{"compound": "Y7MoNi8Bi8", "space_group": "F-43m", "method": "DFT (r2SCAN)", "cell volume per atom [Å³ per atom]": 22.0}
{"compound": "fergusonite lutetium niobate", "system": "silicon substituting for niobium", "method": "r2SCAN, against HSE06's band edges", "acceptor level above the VBM [eV]": 1.28, "depth of the defect's deepest level from the nearer band edge [eV]": 1.28, "defect-related photoluminescence (PL) peak energy [eV]": 2.59, "classical capture barrier height in the configuration coordinate diagram [eV]": 1.23}
{"compound": "Pb3GeTe4", "space_group": "P4/mmm", "method": "r2SCAN+rVV10", "theoretical density [g cm⁻³]": 7.72, "formation energy with respect to competing phases [meV atom⁻¹]": 54, "atomization energy per atom [eV/atom]": 3.25}
{"compound": "monoclinic Ti4TaMo", "space_group": "No. 12", "system": "(11-2)-oriented surface", "method": "DFT (r2SCAN)", "electron work function [eV]": 4.38}
{"compound": "B20 PtAl", "method": "DFT (r2SCAN)", "G [GPa]": 84, "modulus of elasticity [GPa]": 220}
{"compound": "tetragonal CaEu2Zn", "space_group": "No. 123", "method": "r2SCAN+rVV10", "Wulff shape elongation": 1, "flatness of the crystal's equilibrium form": 1.19, "average surface energy γ_avg of the Wulff particle [J/m2]": 0.709, "5 nm particle formation energy [eV/atom]": 0.038, "Wulff crystal sphericity": 0.95}
{"compound": "orthorhombic ScIrSb", "space_group": "No. 62", "method": "DFT (r2SCAN)", "cell volume per atom [Å³ per atom]": 19.4}
{"compound": "cubic CaAu2In", "space_group": "No. 225", "method": "r2SCAN+rVV10", "remark": "with spin-orbit coupling", "formation energy with respect to competing phases [meV atom⁻¹]": 47}
{"compound": "cubic BaRuGa3", "space_group": "No. 221", "method": "DFT (r2SCAN)", "cell volume per atom [Å³ per atom]": 22.6}
{"compound": "Y2Pt3Cu", "space_group": "R-3m", "system": "(12-32) surface", "method": "DFT (r2SCAN)", "γ_surf [J/m2]": 1.57}
{"compound": "orthorhombic Mg2AsN3", "space_group": "No. 36", "method": "hybrid DFT (HSE06)", "magnetic moment [Bohr magnetons per atom]": 0.00}
{"compound": "N-phase sodium niobium oxide", "system": "(01-15)-oriented surface", "method": "r2SCAN+rVV10", "γ_surf [J/m2]": 1.24}
{"compound": "cubic ZrNi4Ir", "space_group": "No. 216", "method": "DFT (r2SCAN)", "cell volume per atom [Å³ per atom]": 12.6}
{"compound": "tetragonal Y2Ru", "space_group": "No. 140", "system": "(310)-oriented surface", "method": "DFT (r2SCAN)", "γ_surf [J/m2]": 1.06}
{"compound": "rhombohedral K3SbSe4 (potassium tetraselenoantimonate)", "space_group": "No. 161", "method": "DFT (r2SCAN)", "conduction-band density of states effective mass [m₀]": 0.79, "hole density-of-states effective mass [m₀]": 2.65, "minimum energy separation to the next conduction band for states near the CBM [eV]": 0.19, "minimum directional electron effective mass [m₀]": 0.83, "heaviest principal electron mass [m₀]": 0.87, "energy separation between the CBM and the opposite-spin conduction band edge [eV]": 0.00}
{"compound": "anosovite-type tantalum(V) nitride", "system": "neutral missing tantalum atom, Ta-rich", "method": "DFT (r2SCAN)", "energy of formation [eV]": 8.74}
{"compound": "orthorhombic ZnTi6N4", "space_group": "No. 63", "system": "interstitial helium atom", "method": "DFT (r2SCAN)", "E_b of one added He atom [eV]": -3.38, "ΔV_rel(He_i) [Å3]": 3.6, "change in total magnetic moment of the cell on adding one He atom [μ_B]": 0.00}
{"compound": "orthorhombic ordered Mg0.75Hg0.25O", "space_group": "No. 31", "method": "hybrid DFT (HSE06)", "HSE06 Fermi surface complexity factor for electrons": 1, "smallest principal electron effective mass (HSE06) [m₀]": 0.33, "effective mass m* of electrons along the axis of largest mass from the HSE06 hybrid functional [m₀]": 0.37, "minimum vertical separation between the two lowest conduction bands near the CBM (HSE06) [eV]": 2.44, "assured n-type complexity factor calculated with the HSE06 hybrid functional": 1, "assured electron DOS mass m_de calculated with the HSE06 hybrid functional [m₀]": 0.34}
{"compound": "monoclinic Nd2Si2O7 (neodymium disilicate)", "space_group": "No. 14", "measured": "Nd2Si2O7 (P212121): volume = 13.84 Å³/atom (diffraction)", "method": "DFT (r2SCAN)", "cell volume per atom [Å³ per atom]": 12.4}
{"compound": "tetragonal WRu2", "space_group": "No. 141", "method": "DFT (r2SCAN)", "bulk modulus [GPa]": 327}
{"compound": "monoclinic SmCuS2", "space_group": "No. 14", "method": "DFT (r2SCAN)", "high-frequency dielectric constant ε_∞ (r2SCAN)": 8.59}
{"compound": "Zn2GeSe4", "space_group": "I-42m", "method": "DFT (r2SCAN)", "G [GPa]": 24, "modulus of elasticity [GPa]": 60}
{"compound": "Nd3Cu4Ge4", "space_group": "Immm", "system": "(114) surface", "method": "DFT (r2SCAN)", "electron work function [eV]": 3.75}
{"compound": "hexagonal BaZnOTe", "space_group": "No. 186", "method": "DD-r2SCANH with spin-orbit coupling", "calculated bandgap energy [eV]": 3.35}
{"compound": "orthorhombic Sr2ZnAsP", "space_group": "No. 59", "method": "hybrid DFT (HSE06)", "calculated bandgap energy [eV]": 0.78}
{"compound": "tetragonal Mn2RuGe5", "space_group": "No. 118", "method": "DFT (r2SCAN)", "average formation energy E_f for a vacancy set [eV]": 0.53}
{"compound": "orthorhombic Cu2MnSe4", "space_group": "No. 74", "method": "DFT (r2SCAN)", "G [GPa]": 20, "modulus of elasticity [GPa]": 56}
{"compound": "Cu2PSe3", "space_group": "Pnnm", "method": "r2SCAN+rVV10", "magnetic moment [Bohr magnetons per atom]": 0.00}
{"compound": "monoclinic Y2Mo4O15", "space_group": "No. 14", "method": "r2SCAN+U", "theoretical density [g cm⁻³]": 3.98, "formation energy with respect to competing phases [meV atom⁻¹]": -8}
{"compound": "stannite Cu2ZnSiTe4", "measured": "density = 5.77 g/cm³ (stannite, 300 K, X-ray)", "method": "DFT (r2SCAN)", "theoretical density [g cm⁻³]": 5.71, "formation energy with respect to competing phases [meV atom⁻¹]": 12, "atomization energy per atom [eV/atom]": 3.10}
{"compound": "tetragonal Cd2GeTe4", "space_group": "No. 82", "method": "the study of doping limits (r2SCAN, against HSE06's band edges)", "depth of the n-type pinning level below the bottom of the conduction band [eV]": 0.05, "p-type doping limit relative to the valence band maximum [eV]": 0.20}
{"compound": "cubic FeN (iron mononitride)", "space_group": "No. 216", "method": "DFT (r2SCAN)", "formation energy from the elements [eV/atom]": -0.16}